When orthorhombic SrCrB3O7 (Cmme) is calculated with PBE+U, the a-axis lattice constant is 8.138 angstrom, the cell length b is 12.05 angstrom and the c is 4.599 angstrom. When trigonal magnesium antimonide is calculated with GGA-PBE, the c44 is 13.45 GPa, the Poisson's ratio (Voigt–Reuss–Hill average) is 0.326, the longitudinal sound speed in the polycrystalline material is 4.032 km/s, the speed of sound (shear waves, polycrystal) is 2.046 km/s and the Debye temperature from elastic constants is 228.7 K. In experiments on it, the longitudinal speed of sound is 3.794 km/s (polycrystal, resonant ultrasound spectroscopy), the transverse speed of sound is 1.984 km/s (polycrystal, resonant ultrasound spectroscopy) and the Debye temperature is 241 K (single crystal, calorimetric, T^3 term of low-temperature heat capacity). We ran GGA-PBE on tetragonal Cu15Al4 (P4/mmm) ((001) biaxial strain, ε = -2%) (remark: doubtful) and found that its strain-induced change in total energy is 4.982 meV/atom. When Mg3ZnF8 (Immm) is calculated with GGA-PBEsol (remark: doubtful), the directionally averaged hole effective mass (harmonic mean) is 2.801 m_0. When monoclinic tungsten disulfide (WS2) (P21/c) ([001] axis strained uniaxially by -3%) is calculated with GGA-PBEsol (remark: doubtful), the distance from S to its farthest first-shell neighbor is 2.664 angstrom. We ran GGA-PBEsol on a sheet of In6Se5S (+2.4% biaxial strain in its plane) and found that its valence band maximum below the vacuum level is 5.95 eV. We ran GGA-PBEsol on cubic cesium calcium bromide and found that its theoretical Eg is 4.39 eV. When beta-lithium sulfate (P21/c) ([010] axis strained uniaxially by -1.5%) is calculated with GGA-PBEsol, the strain-induced change in total energy is 0.439 meV/atom and the uniaxial normal stress (compression negative) is -0.764 GPa. When tetragonal ordered AlP0.5As0.5 (P-4m2) is calculated with GGA-PBE, the theoretical min. direct gap is 1.545 eV. We ran PET-MAD-S 1.6 (machine-learned potential) on LiTaS3 (R3c) and found that its ΔHf is -1.16 eV/atom. When α-quartz silica (P3221) is calculated with SCAN, the theoretical Eg is 6.30 eV. In experiments on SiO2 (P3221), the band gap is 9.0 eV (quartz, approximate). When orthorhombic TiWN (Cmmm) is calculated with PET-OMat-S (machine-learned potential), the ΔHf is -0.73 eV/atom. When Ge15Si (P3m1) (+2.4% biaxial strain in the (0001) plane) is calculated with GGA-PBE, the a-axis lattice constant is 4.156 angstrom, the c is 26.39 angstrom, the ρ_calc is 4.700 g/cm^3, the average nearest-neighbour interatomic distance is 2.501 angstrom, the minimum first-shell distance around Si is 2.462 angstrom and the distance from Si to its farthest first-shell neighbor is 2.513 angstrom. When hcp ruthenium (P63/mmc) (under an applied pressure of 7.5 GPa) is calculated with GGA-PBE, the D(E) averaged from about 0.2 eV below to about 0.2 eV above EF is 0.815 states/eV per atom and the Fermi velocity averaged over the Fermi surface is 6.459 10⁵ m/s. We ran PET-MAD-S 1.6 (machine-learned potential) on orthorhombic SeMoO6 (Cmmm) (remark: without LO-TO splitting) and found that its ω_max(Γ) is 1012 cm^-1. When hexagonal LiRu3Si2 (P6/mmm) is calculated with GGA-PBEsol, the D(E) averaged from about 0.2 eV below to about 0.2 eV above EF is 1.058 states/eV per atom, the spin polarization P close to the Fermi level is 4.55 % and the maximum local spin moment is 0.328 μB. When CeOTe (P3m1) (+0.8% biaxial strain in the (11-20) plane) is calculated with PET-OMat-S (machine-learned potential), the volume is 25.7 Å³ per atom. We ran GGA-PBE on MnTe2 (Pa-3) and found that its a-axis lattice constant is 6.653 angstrom, its ρ_calc is 6.996 g/cm^3, its average nearest-neighbour interatomic distance is 2.739 angstrom, its minimum first-shell distance around Te is 2.739 angstrom and its distance from Te to its farthest first-shell neighbor is 2.739 angstrom. In experiments on it, a = 6.94 Å (cP12) and the density is 6.15 g/cm³ (from lattice constant). When monoclinic In2GaAlN4 (Pm) ([010] axis strained uniaxially by +2%) is calculated with GGA-PBEsol, the directionally averaged hole effective mass (harmonic mean) is 0.282 m_0, the strain-induced change in total energy is 3.074 meV/atom and the uniaxial normal stress (compression negative) is 3.833 GPa. We ran GFN1-xTB (tight binding) on tetragonal titanium disulfide (TiS2) (P42/nmc) (under an applied pressure of 4 GPa) (remark: doubtful) and found that its theoretical Eg is 0.00 eV. Experiment gives TiS2 (CdI2 type, P-3m1) at ambient pressure a band gap of 0.3 eV (single crystal). When orthorhombic In8SeSTe6 (Cmm2) ([010] axis strained uniaxially by +3%) is calculated with GGA-PBE, the a-axis lattice constant is 7.106 angstrom, the cell length b is 12.44 angstrom, the c is 12.01 angstrom, the ρ_calc is 5.614 g/cm^3, the average nearest-neighbour interatomic distance is 2.928 angstrom and the minimum first-shell distance around Te is 2.852 angstrom. We ran SCAN on hexagonal CsLuMn2O6 (P-6m2) and found that its maximum local spin moment is 2.704 μB. We ran PW91 on tetragonal Au8O3S (P-42m) ((001) biaxial strain, ε = -0.8%) and found that its electron band mass is 0.61 m_0. When Mn3ZnCr8O16 (C222) is calculated with PBE+U, the volume is 11.2 Å³ per atom. We ran MACE-MPA-0 (machine-learned potential) on ZnCuIn4O8 (F-43m) and found that its shear modulus (VRH average) is 50.37 GPa, its Young's modulus E in the Hill approximation is 132.9 GPa, its c11 is 172.4 GPa, its c12 is 97.37 GPa, its c44 is 61.34 GPa and its Poisson's ratio (Voigt–Reuss–Hill average) is 0.319. We ran PBE+U on monoclinic europium orthosilicate and found that its volume is 14.5 Å³ per atom. In experiments on Eu2SiO4 (Pnma), the volume is 14.10 Å³/atom (diffraction). We ran GGA-PBE on trigonal PbHgSTe (P3m1) (lattice parameters set to CdHgSTe values) (remark: without LO-TO splitting) and found that its ω_max(Γ) is 188 cm^-1. When monoclinic Li3V3ZnO8 (C2/m) is calculated with r²SCAN, the theoretical E_CBM − E_VBM over the mesh k-points only (may exceed the true Eg, taken as 0 if below 0.1 eV) is 0.10 eV. When monoclinic Pt2Ni2GeSi3 (Pm) ((100) biaxial strain, ε = +2%) is calculated with GGA-PBE, the theoretical Eg is 0.00 eV. When tetragonal InGa2N3 (I-4m2) is calculated with PET-OMat-S (machine-learned potential) (remark: without LO-TO splitting), the ω_max(Γ) is 618 cm^-1. We ran MACE-MPA-0 (machine-learned potential) on monoclinic Cd2InAl3O8 (Cm) ((001) biaxial strain, ε = +4.5%) and found that its volume is 12.3 Å³ per atom. We ran r²SCAN on orthorhombic Pb3TiZr2O9 (Cmmm) and found that its theoretical min. direct gap is 2.971 eV.